DFT results

| Formula | Space group | System | Method | Result | expt. |
|---|---|---|---|---|---|
| Ga₂Au₂SSe₃ | C2, No. 5 | - | r²SCAN | long-wavelength index of refraction (isotropic average) 2.811 | - |
| La₂SeO₅ | Aem2, No. 39 | at 8 GPa | PBEsol | lowest optical phonon frequency at Γ (imaginary shown as negative) 57.06 cm⁻¹; average high-frequency dielectric constant 4.430; long-wavelength index of refraction (isotropic average) 2.105 | - |
| Y₂MgSiO₆ | R3̄, No. 148 | - | PBEsol | volume per atom 10.2 Å3/atom | - |
| CuInSe₂ | R3̄m, No. 166 | - | PBEsol | volume per atom 26.1 Å3/atom | CuInSe2 (I-42d): volume 24.29 Å³/atom (diffraction) |
| Zr₂SSe₂Te | P3m1, No. 156 | - | rVV10 | lowest optical phonon frequency at Γ (imaginary shown as negative) 20.06 cm⁻¹ | - |
| PtCa₂O₄ | Cmmm, No. 65 | - | LDA | computed smallest direct gap 1.514 eV | - |
| SnSTe | P3m1, No. 156 | - | LDA | volume per atom 25.0 Å3/atom | - |
| Ru₃ZrC | Pm3̄m, No. 221 | - | MACE-MPA-0 (machine-learned potential) | volume per atom 13.8 Å3/atom | - |
| ordered ZnS₀.₆Te₀.₄ | C2, No. 5 | +1.5% uniaxial strain along [010] | PET-OMat-S (machine-learned potential) | volume per atom 23.7 Å3/atom | - |
| SnCaO₂ | Pmmn, No. 59 | - | PBEsol | direction-averaged hole mass mh (harmonic mean) 0.734 m₀ | - |
| VTa₂C₃ | P3̄m1, No. 164 | - | revTPSS | DOS within ~0.2 eV of EF 0.392 states/eV per atom | - |
| GaAl₄P₃Se₃ | Pmm2, No. 25 | - | PBEsol | lowest optical phonon frequency at Γ (imaginary shown as negative) 47.14 cm⁻¹ | - |
| Rh₄SrBaGe₂As₂ | Amm2, No. 38 | - | PET-OMAD-S (machine-learned potential) | polycrystalline transverse sound velocity 2.114 km/s; Debye temperature ΘD from the average sound velocity 258.7 K | - |
| cubic perovskite HgCsF₃ | - | -1.2% biaxial strain in the (111) plane | r²SCAN | effective mass of electrons 0.35 m₀ | - |
| AlPt₂MgBa | I4̄m2, No. 119 | - | PBEsol | volume per atom 21.2 Å3/atom | - |
| Mo₂TiB₄ | Immm, No. 71 | - | PBEsol | incompressibility 306 GPa | - |